NbInF<sub>3</sub> (Pm-3m) was studied in LDA (remark: without LO-TO splitting), where its maximum zone-center phonon frequency (no LO-TO splitting) equals 452 cm⁻¹.
Within PBEsol, Mo2WPd3AlGe2 (Pm) is found to have an average DOS within approximately ±0.2 eV of the Fermi level of 0.779 states/eV per atom.
Within r²SCAN, ordered ZnSe<sub>0.8</sub>Te<sub>0.2</sub> (Immm) is found to have a mass density of 6.472 g/cm³, a mean NN distance of 2.615 Å, a lattice parameter a of 3.763 Å, a lattice constant b of 5.452 Å, a length of lattice vector c of 19.27 Å and an avg. NN distance at the Zn site (6 neighbors) of 2.707 Å.
W<sub>2</sub>V<sub>2</sub>STe<sub>7</sub> (P3m1) was studied in LDA, where its magnetic moment per atom equals 0.13 μB/atom.
NiAg<sub>2</sub>Cu<sub>3</sub>Sn<sub>6</sub> (P3m1) was studied in r²SCAN, where its average volume per atom equals 19.7 Å^3/atom.
Within PBEsol, NdCuPb (P63/mmc) (remark: not the ground state) is found to have a calculated band gap of 0.00 eV.
MnNi6Zn (P-6m2) (-2.4% uniaxial strain along [1-100]) was studied in r²SCAN, where its magnetic moment per atom equals 0.88 μB/atom.
LaSeO (Cmce) was studied in MACE-MPA-0 (machine-learned potential), where its formation energy per atom equals -2.72 eV atom⁻¹.
Within r²SCAN, CaSiP<sub>2</sub>O<sub>8</sub> (C2/c) (-1.2% [001] uniaxial strain) is found to have an average volume per atom of 10.9 Å^3/atom.
Hf<sub>3</sub>NbSe<sub>8</sub> (P-6m2) was studied in MACE-MPA-0 (machine-learned potential) (remark: doubtful: it includes the strain energy of another functional's geometry), where its formation energy per atom equals -1.12 eV atom⁻¹.
In the lab, ZnTe (F-43m) shows a bulk modulus of 51 GPa. Within BEEF-vdW, rock-salt ZnTe (Fm-3m) is found to have a bulk modulus K of 47 GPa.
Na3SbTe4 (C2/m) (on the lattice of Ag3SbTe4) was studied in PBEsol, where its average DOS within approximately ±0.2 eV of the Fermi level equals 0.808 states/eV per atom.
Within MACE-MPA-0 (machine-learned potential), Hg<sub>3</sub>P<sub>2</sub> (P4<sub>2</sub>/nmc) (remark: without LO-TO splitting) is found to have a maximum zone-center phonon frequency (no LO-TO splitting) of 320 cm⁻¹.
ZnTi<sub>2</sub>O<sub>4</sub> (Fd-3m) ((111) in-plane biaxial strain of +1%) was studied in r²SCAN, where its average volume per atom equals 10.9 Å^3/atom.
Within PBEsol, Ag<sub>5</sub>In<sub>4</sub> (I4/mmm) is found to have an average DOS within approximately ±0.2 eV of the Fermi level of 0.344 states/eV per atom.
Zr<sub>3</sub>TiSb<sub>2</sub>As<sub>2</sub> (P-6m2) (P3m1 atomic arrangement with 15% mixed pairs) was studied in PBEsol (remark: doubtful: a label or description may not fit the structure that was computed), where its calculated band gap equals 0.00 eV.